{"compound": "monoclinic EuKGeS4", "space_group": "P2_1", "method": "rev-vdW-DF2", "Eu spin magnetic moment ms [Bohr magnetons]": 6.40}
{"compound": "pyrochlore Ti2Y2O7", "method": "r2SCAN", "bulk elastic modulus [GPa]": 204, "experiment": "bulk modulus = 204 GPa (high-pressure X-ray diffraction)"}
{"compound": "α-quartz-type GaAsO4", "space_group": "P3_121", "method": "vdW-DF2", "average volume per atom [Å^3/atom]": 14.8, "experiment": "volume = 13.63 Å³/atom (293 K, diffraction)"}
{"compound": "orthorhombic AlOCl", "space_group": "Pmmn", "method": "vdW-DF2", "a-axis length [angstrom]": 3.235, "cell parameter along the b axis [angstrom]": 3.655, "cell parameter along the c axis [angstrom]": 7.998, "experiment": "a = 3.61, b = 3.62, c = 7.67 Å (diffraction, on the paper's own axes)"}
{"compound": "dolerophanite (Cu2O5S)", "method": "r²SCAN+D3", "a-axis length [angstrom]": 9.297, "cell parameter along the b axis [angstrom]": 6.268, "cell parameter along the c axis [angstrom]": 7.581, "angle β between lattice vectors a and c [°]": 122.01, "experiment": "a = 9.37, b = 6.319, c = 7.639 Å (on the paper's own axes)"}
{"compound": "monoclinic CuO", "method": "vdW-DF2", "remark": "the same as without the splitting, since it is a metal in vdW-DF2", "highest zone-centre mode frequency (LO/TO splitting included) [cm-1]": 490}
{"compound": "marcasite FeTe2", "space_group": "Pnnm", "method": "r²SCAN+rVV10", "average volume per atom [Å^3/atom]": 20.9, "experiment": "volume = 21.44 Å³/atom (diffraction)"}
{"compound": "spinel Cr2CdS4", "space_group": "Fd-3m", "method": "rev-vdW-DF2", "average volume per atom [Å^3/atom]": 19.2, "experiment": "volume = 19.05 Å³/atom (diffraction)"}